{"compound": "AlB2", "space_group": "P6/mmm", "measured": "density 3.19 g/cm³ (298 K)", "method": "DFT-r2SCAN", "density [g/cm³]": 3.19, "cohesive energy [eV/atom]": 5.36, "states at Fermi level [per eV per atom]": 0.12}
{"compound": "Cs3S4I9", "space_group": "P2", "method": "r²SCAN+rVV10", "net magnetic moment [μB per atom]": 0.0}
{"compound": "tetragonal platinum monosulfide", "method": "DFT-r2SCAN", "remark": "without LO-TO splitting", "highest zone-center phonon frequency [cm⁻¹]": 474}
{"compound": "HfNbMo4 intermetallic", "space_group": "P4/mmm", "method": "DFT-r2SCAN", "resistivity at 300 K of a square wire 8 nm wide in r2SCAN [μΩ cm]": 14.6}
{"compound": "Bi2OS2", "space_group": "C2/m", "method": "r²SCAN+D4", "density [g/cm³]": 6.87}
{"compound": "NaSrYWO6", "space_group": "F-43m", "method": "DFT-HSE06", "computed band gap [eV]": 4.0}
{"compound": "Pt3SbP", "space_group": "P4mm", "method": "DFT-r2SCAN", "density [g/cm³]": 13.37, "cohesive energy [eV/atom]": 4.99, "states at Fermi level [per eV per atom]": 0.591}
{"compound": "NOBrF6", "space_group": "P1", "method": "r²SCAN+D4", "volume [Å³ per atom]": 15}
{"compound": "CuCrO2 (cuprous chromite)", "space_group": "Pnma", "measured": "CuCrO2 (R-3m): ordered moment 2.8 μB (for Cr, give or take 0.2, the largest moment of an elliptical helix, at 5 K, by neutron diffraction, on a single crystal)", "method": "r²SCAN+U", "largest atomic moment [μB]": 2.46, "magnetisation [T]": 0.00, "lead of parallel spins over the best other order [meV per magnetic atom]": -4}
{"compound": "two-layer pseudowollastonite (calcium metasilicate)", "space_group": "C2/c", "method": "DFT-HSE06", "net magnetic moment [μB per atom]": 0.0}
{"compound": "RbAu (rubidium auride)", "space_group": "I4_1/amd", "method": "DFT-r2SCAN", "width of the clear window above the lowest plasmon [eV]": 0.07, "width of the hyperbolic range of photon energy [eV]": 0.43, "chroma C*": 42, "lightness L*": 75, "redness a*": 2, "yellowness b*": 42}
{"compound": "HgAsO3", "space_group": "P-31m", "method": "DFT-HSE06", "computed least direct gap [eV]": 2.86}